compound, space group, system, observed, theory, remark, result
Cs2KSnOF5, No. 107, "-2.4% strain along [110], no Poisson relaxation", -, HSE12, -, calculated smallest direct gap 5.280 eV
LuCu2Al3, No. 191, -, -, DFT-HSE06, doubtful: it includes the strain energy of another functional's geometry, formation energy -0.4 eV per atom
La2SbSe, No. 123, -, -, DFT-PBEsol, -, volume 31 Å³ per atom
Sc2TaFe, No. 44, -, -, DFT-r2SCAN, -, lattice constant a 3.174 Å; lattice constant b 4.777 Å; lattice constant c 9.549 Å; density 7.494 g/cm³; mean distance to the nearest neighbour 2.591 Å
CuFeSb, No. 129, -, "ordered moment 1.5 μB (for Fe, neutron powder diffraction)", DFT-PBEsol, -, elastic constant C13 75.05 GPa; elastic constant C33 205.4 GPa; elastic constant C44 46.85 GPa; largest spin moment on one atom 2.256 μB; orbital moment of the most magnetic element 0.080 μB; Poisson's ratio (Hill average) 0.313
SrGe4Se4S, No. 71, -, -, PET-OMat-S (machine-learned potential), -, formation energy -0.5 eV per atom
PdCoPt4, Pmmm, on the lattice of PdCoNi4, -, DFT-PBEsol, -, net magnetic moment 0.3 μB per atom
Ba2SnTiO6, No. 225, "-4.5% strain along [110], no Poisson relaxation", -, DFT-PBEsol, -, "energy relative to the unstrained cell 29.34 meV/atom; uniaxial stress, positive in tension -16.13 GPa"
CuZnS2O8, No. 12, -, -, DFT-HSE06, -, formation energy -1.3 eV per atom
Zn2Cd3SSe4, No. 44, -, -, DFT-PBEsol, doubtful, static dielectric constant 11
NbMnPd6, No. 123, -, -, DFT-HSE06, -, net magnetic moment 0.6 μB per atom
Mo2SSe2Te, No. 156, +3% equibiaxial strain in (0001), -, rev-vdW-DF2, -, "energy relative to the unstrained cell 22.47 meV/atom; mean in-plane stress, positive in tension 5.583 GPa"
RbNaPo, No. 129, -, -, mBEEF, -, median energy of the optical transitions 4.845 eV
TiCuB, No. 160, -, -, DFT-r2SCAN, -, volume 12 Å³ per atom
MoCoGaC, No. 164, -, -, PET-OMat-S (machine-learned potential), -, elastic constant C44 96.50 GPa; Poisson's ratio (Hill average) 0.303; longitudinal speed of sound in a polycrystal 5.883 km/s; transverse speed of sound in a polycrystal 3.129 km/s; elastic Debye temperature 454.5 K
Na4C4P3N, No. 25, -, -, DFT (LDA), doubtful: it includes the strain energy of another functional's geometry, formation energy 0.6 eV per atom